H|Si2|CH3 at +0.7% strain with 12×10¹² holes per cm²
functional: r2SCAN
voltage on the gate: -1.40 V
capacitance equivalent thickness: 1.73 nm

AlNi2Gd2C (space group Immm, #71)
functional: r2SCAN
formation energy: -0.46 eV atom⁻¹

LaThAl4 (space group P6/mmm)
functional: r2SCAN
formation energy: -0.51 eV atom⁻¹

KHF2 (space group Pnnm, #58)
functional: r2SCAN+rVV10
volume: 15.7 Å³ per atom
experimental value: KHF2 (I4/mcm): volume 13.68 Å³/atom (diffraction)

Al4TlAs3S2 (space group P-4m2, #115)
functional: r2SCAN+rVV10
calculated band-gap energy: 1.43 eV

ultrathin Cl–Si1Ge1–H layer carrying 8×10¹² holes per square centimeter under 1.5% compression
functional: VASP (PBE, rigid bands)
Stark-effect gap shift ΔEg: -57 meV
voltage on the gate: -1.31 V
capacitance equivalent thickness: 1.60 nm

CdBi2O4 (space group C2/m, #12)
functional: r2SCAN+D4
volume: 16.9 Å³ per atom
experimental value: CdBi2O4 (I41/amd): volume 17.49 Å³/atom (293 K, diffraction)

LaThB2C2 (space group P2/m), (011) surface
functional: r2SCAN
surface energy: 1.01 J/m^2